We ran HSE06+D3(BJ) on CdZnSeTe in No. 156 (uniaxially strained by -3% along [11̄00]) and found that its calculated band gap Eg is 1.45 eV.

When Al2GaAs3 in P3m1 is calculated with PW91, the calculated band gap Eg is 1.13 eV.

Experimentally, MnO (Fm-3m) has a band gap of 3.9 eV. When MnO in R-3m is calculated with TPSS, the calculated band gap Eg is 0.83 eV.

When Sn₃Pb₃Si₂ in No. 156 (uniaxially strained by +1% along [11̄00]) is calculated with HSE06 hybrid DFT (remark: doubtful: the step to a band edge, which was taken from another method's bands, may not hold here), the calculated band gap Eg is 0.00 eV.

We ran PBEsol0 on Ga₂GeSiO₇ in No. 8 and found that its calculated band gap Eg is 4.97 eV.

We ran HSEsol on KLiO in No. 139 and found that its calculated band gap Eg is 2.81 eV.

When Cu₂HgSiSe₄ in No. 82 (pressure: 1 GPa) is calculated with DFT (PBEsol) (remark: doubtful: the gap is so narrow that the bands may be crossed or inverted), the calculated band gap Eg is 0.08 eV.

We ran PBE+D3(BJ) on Hf₂SSe₂Te in No. 156 (pressure: 0.5 GPa) and found that its calculated band gap Eg is 0.00 eV.

We ran DFT (PBEsol) on ScAlN₂ in No. 156 (in the unit cell of InAlN₂) and found that its calculated band gap Eg is 2.79 eV.

We ran DFT (PBE) on Ta4Co6AgCu in Cm and found that its calculated band gap Eg is 0.00 eV.

Experimentally, CoGe (P213) has a band gap of 0 eV (metallic, no gap). When CoGe in No. 62 is calculated with TPSS, the calculated band gap Eg is 0.00 eV.

We ran r2SCAN meta-GGA on hexagonal NiSe in No. 194 (pressure: 2.5 GPa) and found that its calculated band gap Eg is 0.00 eV.

We ran HSEsol on Rh₃O₄ in No. 227 and found that its calculated band gap Eg is 1.86 eV.

Experiment gives InYO3 (P63cm) a band gap of 3.8 eV (powder, diffuse reflectance edge). When InYO₃ in No. 156 is calculated with r2SCAN meta-GGA, the calculated band gap Eg is 2.61 eV.

We ran HSE06@PBE on Mg2SnGeN4 in Pc (+1% biaxial strain in the (001) plane) and found that its calculated band gap Eg is 2.95 eV.

In experiments on SnSSe (alloy, P-3m1), the band gap is 1.59 eV (nanostructure, diffuse reflectance). We ran PBE+D3(BJ) on 1T-SnSSe and found that its calculated band gap Eg is 0.75 eV.